DFT results

[r2SCAN] Ag2ZrF8 (space group P-3m1): VB1–VB2 splitting in the spin channel of the VBM = 0.00 eV
[r2SCAN] W2AlB (space group P63/mmc): W 5d partial density of states at the Fermi level per eV per W atom = 0.94, Al 3p partial density of states at the Fermi level per eV per Al atom = 0.11, B 2p partial density of states at the Fermi level per eV per B atom = 0.046
[r2SCAN+U] pyrochlore Mn2In2O7: G-modulus = 110 GPa, elastic modulus (E) = 282 GPa, transverse contraction ratio = 0.29, crystallographic density D_x = 6.50 g cm⁻³, bulk modulus = 219 GPa, universal anisotropy index A^U = 0.08 [measured: bulk modulus = 240 GPa (powder, high-pressure X-ray diffraction)]
[r2SCAN] TiAu4Zn5 (space group #123): R(450 nm) = 64 %, R(550 nm) = 63 %, R(633 nm) = 64 %, R(650 nm) = 65 %
[r2SCAN] NaVTeO5 (space group P21/c): K/G = 1.59, speed of longitudinal sound waves = 4.12 km/s, transverse sound velocity = 2.41 km/s, mean sound velocity v_m = 2.68 km/s, T_D = 332 K, minimum lattice thermal conductivity κ_min = 0.86 W/(m K)
[r2SCAN] YMo2SiC (space group #63): resistivity–mean free path product along the worst axis = 48.3 ×10⁻¹⁶ Ω m²
[r2SCAN+rVV10] AuAlSe2 (space group #72): hole mass parallel to the c-axis = 0.16 m₀, effective mass of holes in the b direction = 0.54 m₀, effective hole mass parallel to a = 0.83 m₀
[r2SCAN+rVV10] KTl2OsCl8 (space group #10): electron effective mass = 5.60 m₀
[r2SCAN+U] CsNpWO6 (space group Imma): n(W 5d) per atom summed over filled states = 2.9, centre of gravity of the occupied W 5d states with respect to the top of the valence band = -5.02 eV, n(O 2p) per atom summed over filled states = 4.7, centre of gravity of the occupied O 2p states with respect to the top of the valence band = -3.09 eV
[r2SCAN+rVV10] C8H10O8P2U (space group P21/c): n(C 2p) per atom summed over filled states = 3.0, centre of gravity of the occupied C 2p states with respect to the top of the valence band = -4.33 eV, n(P 3p) per atom summed over filled states = 1.3, centre of gravity of the occupied P 3p states with respect to the top of the valence band = -5.96 eV, n(O 2p) per atom summed over filled states = 4.7, centre of gravity of the occupied O 2p states with respect to the top of the valence band = -3.57 eV
[r2SCAN + SOC] LaFeIn5 (space group #123): Fe orbital moment for magnetization along the c axis = 0.061 μ_B, orbital moment per Fe atom (M ∥ a) = 0.077 μ_B
[r2SCAN] K2TaTe3O12 (space group R-3m): visible light transmittance of a 10 nm film = 94 %, spectral extent of optical hyperbolicity = 0.00 eV, interband ε_2 averaged over 800–2500 nm = 1.5
[r2SCAN+U] Rb2MnU3O12 (space group #166): minimum Mn–O interatomic distance = 1.89 Å, minimum U–O interatomic distance = 1.99 Å, minimum Rb–O interatomic distance = 3.29 Å
[r2SCAN shifted to the HSE06 gap] SrAcCuO4 (space group Cmcm): computed E_onset − E_g = 0.02 eV, energy at which direct absorption first reaches 10 per micrometre = 2.25 eV, α_direct at λ = 589 nm = 4.3 per μm, ideal PCE at 0.5 μm absorber thickness (direct transitions only) = 23.2 %
[r2SCAN] La2Cu4AgGa3 (space group #115): density of states at the Fermi level = 0.56 per eV per atom
[r2SCAN+U] TbNi(SO4)(OH)3 (space group #62) (remark: 4f levels left out): computed smallest valence-to-conduction band separation at the same k-point = 4.40 eV